Calculated properties

formula; space group; case; theory; remark; result; experiment
Li2Ca; Fd-3m, #227; -; PBEsol; -; "D(E) averaged from about 0.2 eV below to about 0.2 eV above EF 0.811 states/eV per atom; direction-averaged Drude plasma frequency 5.214 eV; bulk resistivity × MFP, directional mean 11.05 10⁻¹⁶ Ω m²"; -
Ge5Si2C; Cmm2, #35; -; optB88-vdW; -; minimum optical phonon frequency ω_min at the Γ point (imaginary modes negative) 87.24 cm-1; -
Na2CdCl4; Cmmm; on the lattice of Na2MgCl4; HSE06; -; theoretical electronic band gap 5.4 eV; -
wurtzite ZnO; P6_3mc, #186; +1.6% (10-10) biaxial strain; r²SCAN; -; "c 5.314 Å; density 5.608 g cm⁻³; average nearest-neighbor distance ⟨dNN⟩ 1.984 Å; minimum first-shell coordination distance d_min of O 1.984 Å; longest O bond length in the first coordination shell 1.990 Å; strain perpendicular to the (10-10) plane -1.729 %"; "ZnO (wurtzite, P63mc): c = 5.207 Å (bulk, unstrained); unstrained ZnO (zincite, P63mc): density 5.68 g/cm³ (specific gravity)"
CsRbTeF6; P3; -; PBEsol; -; bulk modulus K 21 GPa; -
V2S3; R-3c, #167; -; GAM; -; D(E) averaged from about 0.2 eV below to about 0.2 eV above EF 0.916 states/eV per atom; -
SnPbSSe; P2/m, #10; -1.5% [100] uniaxial strain, lateral dimensions fixed; LDA; -; "elastic strain energy 2.001 meV/atom; σ_uniaxial (tensile > 0) -1.689 GPa"; -
B3AlAsSb3; R3m; on the lattice of B3AlPSb3; PBEsol; -; D(E) averaged from about 0.2 eV below to about 0.2 eV above EF 0.229 states/eV per atom; -
MoV6; R-3, #148; -3% (0001) biaxial strain; r2SCAN+rVV10; doubtful; elastic strain energy 10.59 meV/atom; -
AuScSe2; R3m, #160; -; r²SCAN; -; directionally averaged hole effective mass (harmonic mean) 0.319 m0; -
ordered Cd0.2Zn0.8Se; R3m, #160; -1.5% (0001) biaxial strain; PET-MAD-S 1.6 (machine-learned potential); without LO-TO splitting; highest Γ-point phonon frequency 243 cm-1; -
ScTeSe; P1, #1; -; HSE03; -; "D(E) averaged from about 0.4 eV below to about 0.4 eV above EF 0.293 states/eV per atom; mixing energy relative to ScTe2 and ScSe2 in the Immm structure 29.96 meV/atom"; -
CuLaS2; R-3m, #166; -; r²SCAN; -; E_f -1.6 eV atom⁻¹; -
Al2CuAsSe2; I-4m2, #119; -; TASK; -; effective mass of electrons 0.32 m0; -
PbCaSr2Te4; P2/m, #10; -; PBEsol; -; ε(0) 17; -
SnPd3Mg2; P-3m1, #164; -; PBEsol; -; "elastic stiffness coefficient c33 220.3 GPa; elastic stiffness coefficient c44 31.93 GPa; direction-averaged Drude plasma frequency 6.843 eV; bare in-plane plasma frequency ωp,ab 6.864 eV; ωp ∥ c 6.802 eV; bulk resistivity × MFP, directional mean 9.779 10⁻¹⁶ Ω m²"; -
AlZnAsTe; R3m, #160; -; PBEsol; doubtful; ε(0) 12; -
Cu3IrPt2; P4/mmm, #123; -; MACE-MPA-0 (machine-learned potential); -; bulk modulus K 185 GPa; -
Ag2AcBS4; I222, #23; -; HSE06; doubtful; E_f -1.0 eV atom⁻¹; -
YSr2Ba; P4/mmm, #123; -; r²SCAN; -; mean atomic volume 50 Å³ per atom; -
ordered InP0.4As0.6; I-4m2, #119; -; MGGAC; -; theoretical lowest direct band-gap energy E_dir 1.261 eV; InP0.4As0.6 (alloy, F-43m): band gap 0.79 eV (film, 77 K, photoluminescence)
InCa4; I4/m, #87; -; LDA; doubtful; D(E) averaged from about 0.2 eV below to about 0.2 eV above EF 0.954 states/eV per atom; -
SnSr; Cmcm, #63; -; r²SCAN; -; "D(E) averaged from about 0.2 eV below to about 0.2 eV above EF 0.399 states/eV per atom; Fermi velocity averaged over the Fermi surface 4.120 10⁵ m/s; direction-averaged Drude plasma frequency 2.520 eV; bulk resistivity × MFP, directional mean 41.15 10⁻¹⁶ Ω m²"; -
hexagonal V2N; -; -; SCAN+rVV10; -; D(E) averaged from about 0.2 eV below to about 0.2 eV above EF 0.515 states/eV per atom; -
InCuAgSc; F-43m, #216; +2% (001) biaxial strain; r²SCAN; -; mean atomic volume 18 Å³ per atom; -
Ag5Sn; R32; -; AM05; -; mean atomic volume 18 Å³ per atom; -
Mn2CaAs2; P-3m1, #164; -; HSE06; not the ground state; minimum optical phonon frequency ω_min at the Γ point (imaginary modes negative) 94.27 cm-1; -
ZnSrCs2I2Br4; I4/mmm, #139; -; vdW-DF-cx; -; mean atomic volume 37 Å³ per atom; -
ordered BaHf0.5Zr0.5O3; P4/mmm, #123; -0.8% (001) biaxial strain; r²SCAN; -; "minimum optical phonon frequency ω_min at the Γ point (imaginary modes negative) 77.14 cm-1; lattice thermal conductivity (κxx + κyy + κzz)/3 at 300 K 6.411 W/(m·K); lattice thermal conductivity perpendicular to the c axis at 300 K 6.387 W/(m·K); lattice thermal conductivity κL along c at 300 K 6.460 W/(m·K); average κL at 300 K (isotopically pure) 6.449 W/(m·K)"; -
Ti2Co; I4/mmm; -; N12; -; "D(E) averaged from about 0.2 eV below to about 0.2 eV above EF 0.947 states/eV per atom; Fermi velocity averaged over the Fermi surface 2.690 10⁵ m/s; spin polarization near EF 4.82 %; maximum site-projected spin moment 0.374 Bohr magnetons"; -
ordered W0.25Mo0.75Te2; Imm2, #44; +3% (010) biaxial strain; GW (G₀W₀@r2SCAN); -; theoretical lowest direct band-gap energy E_dir 1.092 eV; -
Ta5NbSi2; P-4m2; -; r²SCAN; doubtful: the cell and its end members may not have kept one structure; mixing energy relative to Nb3Si and Ta3Si in the Pm-3n structure 0.005 meV/atom; -